Task: estimate the DFT (r2SCAN) result for ReWMo2S8 (P-6m2, no. 187) (remark: doubtful: it includes the strain energy of another functional's geometry).
Answer: formation enthalpy -0.78 eV/atom

Experimentally, In0.5Ga0.5N (alloy, wurtzite, P63mc) has a band gap of 1.75 eV (film, 295 K, optical absorption).
Task: estimate the DFT (PBE) result for GaInN2 (R-3m).
Answer: computed smallest direct gap 0.701 eV

Measurements on AlSb (F-43m) find a formation enthalpy of -50.4 kJ/mol.
Task: estimate the PBE+D4 result for AlSb.
Answer: formation enthalpy -0.08 eV/atom

Q: What does DFT (PBE) give for Ni6Al7In2 (R3, no. 146) (-1.2% [1-100] uniaxial strain)?
A: The N(E) within ~0.4 eV of EF is 0.298 states/eV per atom, the energy difference ΔE with respect to the unstrained lattice is 1.220 meV per atom and the stress along the uniaxial loading direction (positive for tension) is -2.133 GPa.

Task: estimate the DFT (r2SCAN) result for Li2NiCuO4 (I-4m2, no. 119).
Answer: N(E) within ~0.2 eV of EF 0.302 states/eV per atom

Task: estimate the DFT (PBEsol) result for HfZrS4 (P21/m).
Answer: density 5.670 g/cc, mean nearest-neighbour distance 2.543 Å, cell length a 6.499 Å, cell length b 3.753 Å, c-axis lattice parameter 10.05 Å and interaxial angle β in the conventional cell 108.0 °

Q: What does DFT (PBE) give for a 2D sheet of HfSnS2Se2 (+1.6% in-plane biaxial strain)?
A: The energy difference ΔE with respect to the unstrained lattice is 4.214 meV per atom and the mean in-plane 2D stress (positive = tensile) is 1.107 N/m.

Task: estimate the PET-MAD-S 1.6 (machine-learned potential) result for B2NAs (C2/m, no. 12) (remark: doubtful: it includes the strain energy of another functional's geometry).
Answer: formation enthalpy -0.04 eV/atom

Q: What does hybrid DFT (HSE06) give for Mn2STe (Pm, no. 6) (+1.5% [100] uniaxial strain)?
A: The highest spin moment of any atom is 4.280 μB.

Task: estimate the DFT (r2SCAN) result for Pt6TaGeSi (P-6, no. 174) (remark: doubtful: it includes the strain energy of another functional's geometry).
Answer: formation enthalpy -0.44 eV/atom

Task: estimate the DFT (LDA) result for MoWO5 (I4mm, no. 107) (at the lattice parameters of TiWO5).
Answer: computed VBM–CBM gap 0.00 eV

Task: estimate the DFT (r2SCAN) result for InScAl2N4 (P-42m, no. 111) (remark: doubtful).
Answer: harmonic mean of the directional hole effective masses 2.312 mₑ